Computed values

Calculations on orthorhombic Ag2NiCl4 in Cmmm, No. 65 with r2SCAN+U yield a crystallographic density D_x of 4.29 g/cm3 and a signed distance to the hull of all other phases (positive above) of 22 meV per atom. Calculations on L12 HfIr3 with PBE yield a crystallographic density D_x of 20.07 g/cm3, a signed distance to the hull of all other phases (positive above) of -207 meV per atom, a cohesive energy of 7.88 eV per atom and a density of states at the Fermi level of 0.75 per eV per atom. With r2SCAN+rVV10, we obtain for rhombohedral TlCuP2S6 in R3, No. 146 a total magnetic moment per atom of 0.00 μ_B/atom. With r2SCAN, we obtain for trigonal SrGe2 in P-3m1, No. 164 a volume per atom of 25.4 Å³ per atom. Experiment gives it a volume of 25.11 Å³/atom (diffraction). With r2SCAN+rVV10, we obtain for tetragonal SrRu2P2 in I4/mmm, No. 139 a total magnetic moment per atom of 0.00 μ_B/atom. With r2SCAN, we obtain for orthorhombic Na5SbS4 in Cmc2_1, No. 36 a crystallographic density D_x of 2.34 g/cm3, a signed distance to the hull of all other phases (positive above) of 44 meV per atom and a cohesive energy of 3.05 eV per atom. With HSE06, we obtain for Cu2WSe4 in I-42m a calculated VBM–CBM gap of 2.05 eV. With PBE, we obtain for trigonal NiCoTe2 in P-3m1, No. 164 a volume per atom of 18.1 Å³ per atom.